Crystal & Space group & Method & Result & lab value \\
\hline
CoFeMnGe & F-43m, #216 & r²SCAN & spontaneous magnetization 1.71 T; spin polarisation P(E$_F$) -53 % & saturation moment per atom 1.02 μB (polycrystal, 5 K, saturation magnetisation) \\
TaBa$_2$As$_3$ & Cmcm, #63 & r2SCAN+rVV10 & magnitude of C$_Q$(Ta) 978 MHz; highest Ta NQR frequency 190 MHz & - \\
C9H19O5P & P-1 & r2SCAN+rVV10 & formation energy -0.5 eV atom⁻¹ & - \\
InPd$_3$La$_2$Ge$_4$ & P-4m2, #115 & r²SCAN & σ$_{abs}$/V for a small spherical nanoparticle in water at λ = 400–700 nm 16 μm²/μm³; σ$_{abs}$/V for a small spherical nanoparticle in water at λ = 700–1350 nm 7.4 μm²/μm³ & - \\